At the r2SCAN+U+rVV10 level, TlFeCl6 in R-3 shows a cell volume per atom of 23.3 Å^3/atom.
According to DFT-PBE, AuBO2 in R32 has a cell volume per atom of 34.8 Å^3/atom.
According to DFT-r2SCAN, NaMn2O4 in P4122 has a cell volume per atom of 11.0 Å^3/atom.
According to DFT-r2SCAN, Li3Cr3TiO8 in R-3m has a cell volume per atom of 9.4 Å^3/atom.
At the DFT-r2SCAN level, LiMnBi in P4/nmm shows a cell volume per atom of 22.3 Å^3/atom.
At the DFT-HSE06 level, TlYS2 in R-3m shows a cell volume per atom of 26.3 Å^3/atom.
At the r2SCAN+rVV10 level, Rb3CrMn2P3 in Cmme shows a cell volume per atom of 24.0 Å^3/atom.
According to DFT-r2SCAN, Na4Pt4AgSn in C2 has a cell volume per atom of 21.4 Å^3/atom.
At the DFT-r2SCAN level, Zr9O in P-1 shows a cell volume per atom of 21.3 Å^3/atom.
At the r2SCAN+rVV10 level, GdBiI6 in P-31c shows a cell volume per atom of 43.0 Å^3/atom.
At the DFT-r2SCAN level, LiMgMn2S4 in I-4 shows a cell volume per atom of 21.3 Å^3/atom.
At the DFT-HSE06 level, NaBaBO3 in C2/m shows a cell volume per atom of 13.6 Å^3/atom. Experiment gives it a volume of 13.51 Å³/atom (diffraction).
According to DFT-r2SCAN, Na2MnFeP2 in P-4m2 has a cell volume per atom of 17.7 Å^3/atom.
At the DFT-r2SCAN level, Nd13Rh4Sb9Te4 in R3 (NSP calculation) shows a cell volume per atom of 30.0 Å^3/atom.
At the r2SCAN+rVV10 level, Tl2TiF6 in Fm-3m shows a cell volume per atom of 16.8 Å^3/atom.
According to r2SCANh, KLa2NbO6 in P21/c has a cell volume per atom of 15.4 Å^3/atom.
At the DFT-r2SCAN level, Zr2Be2S in P-6m2 shows a cell volume per atom of 15.4 Å^3/atom.
According to DFT-r2SCAN, Mn3Ni3As2 in R3m has a cell volume per atom of 14.3 Å^3/atom.
According to DFT-r2SCAN, NaSi2O4(OH) in P1 has a cell volume per atom of 13.0 Å^3/atom.
At the DFT-r2SCAN level, MnCoAs in Pnma shows a cell volume per atom of 14.0 Å^3/atom.
According to DFT-HSE06, KSbO3 in Fd-3m has a cell volume per atom of 14.3 Å^3/atom. Experiment gives KSbO3 (R-3) a volume of 15.11 Å³/atom (diffraction).
At the DFT-r2SCAN level, CsCdAlSe3 in C2221 shows a cell volume per atom of 33.4 Å^3/atom.
According to DFT-PBE, UPSe in P4/nmm has a cell volume per atom of 20.9 Å^3/atom. Experiment gives it a volume of 21.30 Å³/atom (diffraction).
At the DFT-r2SCAN level, Na5Fe4O8 in P1 shows a cell volume per atom of 13.2 Å^3/atom.